First-principles data

When LiHf2Cl6 (space group P-31m) is calculated with PET-OMat-S (machine-learned potential), the average volume per atom is 22.0 Å³ per atom. When Ba3AsClBr2 (space group P4/mmm) is calculated with PBEsol, the average volume per atom is 38.7 Å³ per atom. We ran PBEsol on CdAgY2 (space group P4/mmm) (+1.2% (001) biaxial strain) and found that its average volume per atom is 24.2 Å³ per atom. We ran PBEsol on CaNi2O3 (space group Immm) and found that its average volume per atom is 10.3 Å³ per atom. When Ag3P11 (space group Cm) is calculated with r2SCAN, the average volume per atom is 20.4 Å³ per atom. Measurements on it find a volume of 20.31 Å³/atom (diffraction). When Ca3AsBrCl2 (space group P4/mmm) is calculated with r2SCAN, the average volume per atom is 28.0 Å³ per atom. We ran PET-OMat-S (machine-learned potential) on Cu3YP2 (space group P-3m1) and found that its average volume per atom is 15.0 Å³ per atom. When AsTe (space group Fm-3m) is calculated with PET-OMAD-S (machine-learned potential), the average volume per atom is 24.9 Å³ per atom. We ran WC on Ga3PAs2 (space group I-4m2) and found that its average volume per atom is 22.2 Å³ per atom. When Cu2TiO4 (space group Fd-3m) is calculated with PBEsol, the average volume per atom is 10.4 Å³ per atom. When GaRu2V (space group Pm-3m) is calculated with MS0, the average volume per atom is 13.3 Å³ per atom. We ran r2SCAN on cadmium aluminate (CdAl2O4) (space group P21/m) (+1% (001) biaxial strain) and found that its average volume per atom is 10.4 Å³ per atom.